Ga6N2P3As (P3m1) by r2SCAN+rVV10+SOC => average volume per atom 17 Å³ per atom
Ge3Si2C (P3m1), +0.5% equibiaxial strain in (10-10) by r²SCAN => average volume per atom 18 Å³ per atom
Rb2MnCl5Br (I4mm) by r²SCAN => average volume per atom 28 Å³ per atom
BaMgSiSn2 (I-4m2) by PBEsol => average volume per atom 28 Å³ per atom
rhombohedral BaTiO3 (R3m), +0.8% biaxial strain in the (11-20) plane by BEEF-vdW => average volume per atom 14 Å³ per atom [experiment: unstrained BaTiO3 (R3m): volume 12.84 Å³/atom (diffraction)]
CdHg2Zn2Te5 (Imm2) by PBEsol => average volume per atom 32 Å³ per atom
MnCo4Tl2In (Pmmm) by PBEsol => average volume per atom 14 Å³ per atom
Mg2Zn2S3Se (R3m) by PET-OMAD-S (machine-learned potential) => average volume per atom 22 Å³ per atom
SiGe3S4Se4 (P1) by LDA => average volume per atom 24 Å³ per atom
BeZn2S3 (Imm2) by r2SCAN+D3(BJ)-ATM => average volume per atom 18 Å³ per atom
Ba2ScAsS3O3 (Fmm2) by PBEsol => average volume per atom 19 Å³ per atom
NbPd2Al (P4/mmm) by r²SCAN => average volume per atom 15 Å³ per atom
TaPt3Zn2 (P4/mmm) by PET-OMat-S (machine-learned potential) => average volume per atom 15 Å³ per atom
H5NBr2 (Imm2), 2 GPa by LDA => average volume per atom 13 Å³ per atom
Al2Ga3N3O3 (Pmm2) by r2SCAN50 => average volume per atom 12 Å³ per atom
NbPtAl2 (P4/mmm), ε_[001] = -0.75%, uniaxial by SCAN (remark: doubtful: it relaxed to a cell whose proportions differ from the given one's by over 8%) => average volume per atom 15 Å³ per atom
GaCl3 (P-1) by LDA => average volume per atom 26 Å³ per atom [experiment: GaCl3 (C2/m): volume 29.31 Å³/atom (diffraction)]
CdZn3Ge2O8 (R-3m) by PBEsol => average volume per atom 11 Å³ per atom
1T-PdSe2 by PET-MAD-S 1.6 (machine-learned potential) => average volume per atom 20 Å³ per atom [experiment: PdSe2 (Pbca): volume 21.20 Å³/atom (diffraction)]
Sc4As3S (Cmmm) by PET-OMAD-S (machine-learned potential) => average volume per atom 19 Å³ per atom
Mg3Y6CuNi2 (Cmmm) by r²SCAN => average volume per atom 24 Å³ per atom
PtPb2 (Fm-3m) by r²SCAN => average volume per atom 26 Å³ per atom
CdZn2S3 (Imm2) by PET-MAD-S 1.6 (machine-learned potential) => average volume per atom 21 Å³ per atom
HfCuSn (P63mc), ε_[1-100] = -2%, uniaxial by HSE06 => average volume per atom 18 Å³ per atom